formula & symmetry & system & measured & method & remark & result \\
\hline
trigonal Al$_3$Ga$_2$InN$_6$ & P3m1, trigonal & zinc on the aluminum site (site 1 of 3), 1/9 substitution & - & PBEsol & - & calculated maximum gap around the Fermi energy 1.309 eV; calculated gap between the highest occupied and lowest unoccupied levels 0.000 eV \\
cubic potassium chloride (KCl) & Pm-3m, cubic & cesium on the potassium site, 1/16 substitution & undoped KCl (Fm-3m): band gap 8.5 eV & PBEsol & - & calculated maximum gap around the Fermi energy 5.482 eV; calculated gap between the highest occupied and lowest unoccupied levels 5.482 eV \\
trigonal bismuth bromide (BiBr$_3$) & P-31m, trigonal & - & - & PBE0@PBE & - & calculated maximum gap around the Fermi energy 4.017 eV; calculated gap between the highest occupied and lowest unoccupied levels 4.017 eV \\
C & Fd-3m & neutral Li interstitial, 32-atom cell & undoped C (diamond, Fd-3m): band gap 5.48 eV (0 K) & GFN1-xTB (tight binding) & - & calculated maximum gap around the Fermi energy 5.804 eV; calculated gap between the highest occupied and lowest unoccupied levels 0.000 eV \\
trigonal B$_6$PN$_5$ & P31m, trigonal & neutral native nitrogen interstitial, 36-atom host supercell & - & HSE06 & - & calculated maximum gap around the Fermi energy 2.304 eV; calculated gap between the highest occupied and lowest unoccupied levels 1.372 eV; cell spin magnetic moment 1 Bohr magnetons; largest single-site spin moment (m$_{max}$) 0.260 Bohr magnetons \\
orthorhombic ZnMg$_3$F$_8$ & Immm, orthorhombic & - & - & RPBE & - & calculated maximum gap around the Fermi energy 5.893 eV; calculated gap between the highest occupied and lowest unoccupied levels 5.893 eV \\
orthorhombic MoW$_3$Se$_8$ & Pmm2, orthorhombic & neutral selenium vacancy (site 2 of 4), 24-atom host supercell & - & GFN1-xTB (tight binding) & - & calculated maximum gap around the Fermi energy 0.207 eV; calculated gap between the highest occupied and lowest unoccupied levels 0.207 eV \\
trigonal ZnCdMg$_2$Te$_4$ & P3m1, trigonal & antimony on the cadmium site, 1/4 substitution & - & PBEsol & doubtful: the moment doesn't fit the electron count, so bands are partly filled on this k-mesh & calculated maximum gap around the Fermi energy 0.289 eV; calculated gap between the highest occupied and lowest unoccupied levels 0.000 eV \\
cubic In$_4$ZnCdO$_8$ & F-43m, cubic & neutral indium vacancy, 28-atom host supercell & - & PBEsol & - & calculated maximum gap around the Fermi energy 0.877 eV; calculated gap between the highest occupied and lowest unoccupied levels 0.000 eV \\
molybdenum diselenide (MoSe$_2$) & - & phosphorus on the selenium site in a sheet, 12.5% P doping & - & PBE & doubtful: the moment doesn't fit the electron count, so bands are partly filled on this k-mesh & calculated maximum gap around the Fermi energy 1.175 eV; calculated gap between the highest occupied and lowest unoccupied levels 0.000 eV \\
trigonal Al$_2$PAs & P3m1, trigonal & neutral aluminum vacancy (site 5 of 6), 48-atom host supercell & - & PBE & doubtful: the moment doesn't fit the electron count, so bands are partly filled on this k-mesh & calculated maximum gap around the Fermi energy 1.157 eV; calculated gap between the highest occupied and lowest unoccupied levels 0.000 eV \\
trigonal Ga$_2$SeS & P3m1, trigonal & arsenic on the sulfur site (site 4 of 4), 1/12 substitution & - & PBE+D3(BJ) & - & calculated maximum gap around the Fermi energy 0.599 eV; calculated gap between the highest occupied and lowest unoccupied levels 0.000 eV \\
normal spinel zinc orthostannate & - & - & - & B3LYP & doubtful & calculated maximum gap around the Fermi energy 2.425 eV \\
monoclinic AlGa$_3$As$_4$ & Cm, monoclinic & - & Ga0.75Al0.25As (alloy, F-43m): band gap 1.81 eV (film, 300 K, direct, reflectivity) & LDA & - & calculated maximum gap around the Fermi energy 0.622 eV; calculated gap between the highest occupied and lowest unoccupied levels 0.622 eV \\
monoclinic AlGa$_5$N$_6$ & Cm, monoclinic & - & - & PBE0@PBE & - & calculated maximum gap around the Fermi energy 4.026 eV; calculated gap between the highest occupied and lowest unoccupied levels 4.026 eV \\
cotunnite-type strontium hydride & Pnma, orthorhombic & potassium on the strontium site, 1/8 substitution & - & r2SCAN+D4 & - & calculated maximum gap around the Fermi energy 2.853 eV; calculated gap between the highest occupied and lowest unoccupied levels 0.000 eV \\
rhombohedral AlGaO$_3$ & R3c, rhombohedral & neutral antisite gallium on the aluminum sublattice, 40-atom host supercell & AlGaO3 (alloy, R-3c): band gap 6.45 eV (film, XPS energy-loss onset) & rSCAN & - & calculated maximum gap around the Fermi energy 4.599 eV; calculated gap between the highest occupied and lowest unoccupied levels 4.599 eV \\
HfZrO4 & P21/m & - & - & PBE & - & calculated maximum gap around the Fermi energy 4.326 eV; calculated gap between the highest occupied and lowest unoccupied levels 4.326 eV \\
rhombohedral AlGa$_3$O$_6$ & R3, rhombohedral & tin on the gallium site (site 1 of 3), 1/12 substitution & Al0.5Ga1.5O3 (alloy, monoclinic beta, C2/m): band gap 5.15 eV (film, XPS energy loss onset) & r²SCAN & - & calculated maximum gap around the Fermi energy 3.565 eV; calculated gap between the highest occupied and lowest unoccupied levels 0.000 eV \\
InAlS3 & R3c & Pb substituting for In, 1 in 6 & - & HSE06 & - & calculated maximum gap around the Fermi energy 0.801 eV; calculated gap between the highest occupied and lowest unoccupied levels 0.023 eV; cell spin magnetic moment 1 Bohr magnetons; largest single-site spin moment (m$_{max}$) 0.164 Bohr magnetons \\
monoclinic Zn$_5$S$_3$Se$_2$ & Cm, monoclinic & - & - & HSE06@PBE & - & calculated maximum gap around the Fermi energy 2.586 eV; calculated gap between the highest occupied and lowest unoccupied levels 2.586 eV \\
tetragonal gallium phosphide (GaP) & I-4m2, tetragonal & aluminum on the gallium site, doped at 1 in 16, biaxially strained by +2.4% in the (001) plane & undoped GaP (zincblende, F-43m): band gap 2.25 eV (300 K) & PBE0@PBE & - & calculated maximum gap around the Fermi energy 2.492 eV; calculated gap between the highest occupied and lowest unoccupied levels 2.492 eV \\
ZnSnO3 & R32 & - & ZnSnO3 (phase not stated): band gap 3.5 eV (1e+20 carriers per cm³) & PW91 & - & calculated maximum gap around the Fermi energy 1.209 eV; calculated gap between the highest occupied and lowest unoccupied levels 1.209 eV \\
orthorhombic MnCs$_2$S$_2$ & Ibam, orthorhombic & phosphorus on the sulfur site, 25% P doping & - & HSE06 & doubtful & calculated maximum gap around the Fermi energy 1.028 eV \\
monoclinic Zn$_3$MgO$_4$ & Cm, monoclinic & - & Mg0.25Zn0.75O (alloy, wurtzite, P63mc): band gap 3.8 eV (film, 300 K, optical absorption) & HSE06@PBE & - & calculated maximum gap around the Fermi energy 3.021 eV; calculated gap between the highest occupied and lowest unoccupied levels 3.021 eV \\
triclinic Bi$_3$SbSTe$_5$ & P1, triclinic & - & - & HSE06 & - & calculated maximum gap around the Fermi energy 0.678 eV; calculated gap between the highest occupied and lowest unoccupied levels 0.678 eV \\
rhombohedral FeLa$_3$O$_6$ & R3, rhombohedral & - & - & HSE06 & - & calculated maximum gap around the Fermi energy 3.805 eV; calculated gap between the highest occupied and lowest unoccupied levels 3.805 eV; largest single-site spin moment (m$_{max}$) 4.044 Bohr magnetons \\
GaInO$_3$ II & - & germanium on the indium site, 25% Ge doping & undoped GaInO3 (β-Ga2O3 type, C2/m): band gap 3.3 eV (approximate) & revTPSS & doubtful & calculated maximum gap around the Fermi energy 0.699 eV \\
cristobalite-type germanium dioxide & P4$_1$2$_1$2, tetragonal & - & GeO2 (rutile, P42/mnm): band gap 4.68 eV & PBEsol+D3(BJ) & - & calculated maximum gap around the Fermi energy 2.981 eV; calculated gap between the highest occupied and lowest unoccupied levels 2.981 eV \\
MoSSe & P-3m1 & - & MoSSe (P3m1): optical gap 1.68 eV (film, 1 layer, photoluminescence) & HSE06 & - & calculated maximum gap around the Fermi energy 1.103 eV; calculated gap between the highest occupied and lowest unoccupied levels 1.103 eV \\
Al3As2Sb & I-4m2 & neutral Al-on-Sb antisite, 30-atom cell & - & PBEsol & - & calculated maximum gap around the Fermi energy 0.343 eV; calculated gap between the highest occupied and lowest unoccupied levels 0.000 eV \\
rhombohedral Ga$_4$PAs$_3$ & R3m, rhombohedral & -0.5% in-plane biaxial strain, (0001)-oriented (pseudocubic {111}) & Ga4PAs3 (alloy, F-43m): band gap 1.72 eV (film, photoluminescence) & LDA & - & calculated maximum gap around the Fermi energy 0.287 eV; calculated gap between the highest occupied and lowest unoccupied levels 0.287 eV \\